Task: estimate the BEEF-vdW result for Cu<sub>2</sub>Pd<sub>5</sub>Cr in I4/mmm, no. 139 (keeping the CrNi<sub>5</sub>Cu<sub>2</sub> lattice).
Answer: calculated energy gap 0.00 eV

Task: estimate the PET-OMat-S (machine-learned potential) result for SnMn<sub>2</sub>Se<sub>4</sub> in I-42m, no. 121 (remark: doubtful: it relaxed to a cell whose proportions differ from the given one's by over 8%).
Answer: incompressibility 24 GPa

Task: estimate the B3LYP result for SiO<sub>2</sub> in P1, no. 1 (uniaxial [100] strain of +2%, laterally clamped).
Answer: calculated energy gap 7.75 eV
As measured, unstrained SiO2 (quartz, P3121) has a band gap of 9.0 eV (approximate).

Q: What does DD-RSH-CAM give for C<sub>5</sub>H<sub>7</sub>N<sub>3</sub>O<sub>3</sub> in P2<sub>1</sub>/c, no. 14?
A: The calculated minimum direct band gap is 5.232 eV.

Task: estimate the HSE06 result for Pt<sub>3</sub>Fe<sub>8</sub>Pd in P2/m, no. 10.
Answer: calculated energy gap 0.00 eV

Q: What does PBEsol give for RuCrSb2 in Pmc21 (spins 90° spiral)?
A: The avg. NN distance r<sub>NN</sub> is 2.603 Å.

Q: What does rev-vdW-DF2 give for GeI<sub>3</sub> in R-3, no. 148?
A: The calculated minimum direct band gap is 1.621 eV.

Task: estimate the EAM (force field) result for CoFeTaTi in F-43m, no. 216 (-2% isotropic strain within the (001) plane).
Answer: V/N 13.9 Å3/atom

Q: What does HSE06+D3(BJ) give for HfZr3STe7 in P3m1 (remark: doubtful: it includes the strain energy of another functional's geometry)?
A: The formation energy per atom is -1.10 eV per atom.

Task: estimate the r²SCAN result for IrCo<sub>3</sub>Fe<sub>2</sub>Ti<sub>6</sub> in I4mm, no. 107 (-3% isotropic strain within the (110) plane) (remark: doubtful).
Answer: V/N 13.1 Å3/atom

Task: estimate the HSEsol result for CH<sub>7</sub>P<sub>7</sub>O<sub>4</sub> in Pc, no. 7 (at 4.5 gigapascals) (remark: doubtful).
Answer: direction-averaged hole mass m<sub>h</sub> (harmonic mean) 1.184 m_e

Q: What does rigid-ion Morse (force field) give for TiBa<sub>6</sub>O<sub>8</sub> in Fm-3m, no. 225?
A: The V/N is 20.5 Å3/atom.

Q: What does PET-OMat-S (machine-learned potential) give for Co4Pd5Ni in P2/m?
A: The softest optical mode frequency at q = 0 (negative if unstable) is 39.68 cm^-1.

Task: estimate the PBEsol result for LiNO3 in R-3c (+1.5% uniaxial deformation along [1-100], cell otherwise fixed).
Answer: energy relative to the unstrained structure 0.290 meV atom⁻¹ and uniaxial stress σ (positive in tension) 1.456 GPa

Q: What does r²SCAN give for CuInSnO4 in Imma?
A: The formation energy per atom is -1.45 eV per atom.

Q: What does HSE06 give for TiHf<sub>4</sub>C<sub>5</sub> in R-3m, no. 166?
A: The calculated energy gap is 0.00 eV.

Task: estimate the HSE03 result for In<sub>3</sub>PdIrTi<sub>3</sub> in P-6, no. 174.
Answer: calculated energy gap 0.00 eV

Q: What does HSE06 give for Lu<sub>2</sub>GeSe in R-3m, no. 166 (keeping the Lu<sub>2</sub>SiSe lattice)?
A: The elastic stiffness constant C<sub>33</sub> is 132.2 GPa, the elastic stiffness constant C<sub>44</sub> is 61.77 GPa, the Hill-averaged Poisson ratio is 0.218, the longitudinal sound velocity v<sub>l</sub> (polycrystalline) is 3.994 km s⁻¹, the transverse sound velocity v<sub>t</sub> of the polycrystalline aggregate is 2.398 km s⁻¹ and the Debye temperature Θ<sub>D</sub> from the average sound velocity is 276.2 K.

Task: estimate the HSE06 result for CrSeS in P3m1, no. 156 (keeping the VSeS lattice).
Answer: average DOS within approximately ±0.2 eV of the Fermi level 0.289 states/eV per atom, degree of spin polarisation around E<sub>F</sub> 52.01 % and largest single-site spin moment (m<sub>max</sub>) 2.923 μ_B

Task: estimate the HSE06 result for Sn<sub>3</sub>Au<sub>3</sub>AgIn<sub>2</sub> in P3m1, no. 156 ([11-20], [0001] shear strain component = +6.75%).
Answer: energy relative to the unstrained structure 5.702 meV atom⁻¹ and shear stress 1.208 GPa

Task: estimate the vdW-DF-cx result for cotunnite-type SnCl2 in Pnma (started as Pnma).
Answer: V/N 24.5 Å3/atom
Measurements on SnCl2 (Pnma) find a volume of 26.49 Å³/atom (diffraction).

Task: estimate the r²SCAN result for NiSe2 in P63/mmc (remark: doubtful: it includes the strain energy of another functional's geometry).
Answer: energy difference ΔE vs. the pyrite-type (Pa-3) polymorph 109.8 meV atom⁻¹

Task: estimate the DD-r2SCANH result for SnCdO<sub>3</sub> in R-3c, no. 167 (+2% isotropic strain within the (0001) plane).
Answer: energy at which optical absorption first reaches 10 per micrometre 3.986 eV, reflectance at 589 nm 11.59 %, 589 nm refractive index 2.032, k at 589 nm 0.000, 193 nm refractive index 2.164 and k at 193 nm 0.436

Q: What does LAK give for Si2S3 in P-31m?
A: The reflectance at 589 nm is 24.89 %, the 589 nm refractive index is 2.973, the k at 589 nm is 0.223, the 193 nm refractive index is 2.685 and the k at 193 nm is 2.090.